{"formula": "FeVO4", "sg": "Cmcm", "case": "+1.5% shear strain between [010] and [001]", "xc": "PBEsol", "net magnetic moment [μB/atom]": 0.80}
{"formula": "MnCoB2", "sg": "P21/m", "xc": "LDA", "net magnetic moment [μB/atom]": 0.43, "measured": "Co0.5Mn0.5B (alloy, Pnma): saturation moment per atom = 0.4245 μB (VSM)"}
{"formula": "Y3Ni6Ga2", "sg": "Im-3m", "xc": "PBE", "net magnetic moment [μB/atom]": 0.00}
{"formula": "MnFeB8", "sg": "C2/m", "xc": "PBE", "net magnetic moment [μB/atom]": 0.05}
{"formula": "SbFeO3", "sg": "R3m", "case": "-0.75% axial strain in the [0001] direction", "xc": "PBE", "net magnetic moment [μB/atom]": 0.00}
{"formula": "SrEu", "sg": "Cmmm", "case": "+3% shear strain between [010] and [001]", "xc": "PBE+D3(BJ)+U", "net magnetic moment [μB/atom]": 0.00}
{"formula": "PdCo2", "sg": "P-6m2", "xc": "PBE", "net magnetic moment [μB/atom]": 1.27}
{"formula": "PtNi3", "sg": "C2/m", "case": "+1% uniaxial strain along [010]", "xc": "PBE", "net magnetic moment [μB/atom]": 0.56, "measured": "unstrained Ni0.75Pt0.25 (alloy): saturation moment per atom = 0.44 μB"}
{"formula": "PbMn3V4O12", "sg": "Im-3", "xc": "PW91", "net magnetic moment [μB/atom]": 0.95}
{"formula": "HfNb2Fe3Ga6", "sg": "Immm", "xc": "PBE", "net magnetic moment [μB/atom]": 0.40}
{"formula": "WVSeTe3", "sg": "P3m1", "xc": "rev-vdW-DF2", "net magnetic moment [μB/atom]": 0.13}
{"formula": "GeFe2O4", "sg": "I41/amd", "xc": "PBE+U", "net magnetic moment [μB/atom]": 0.00}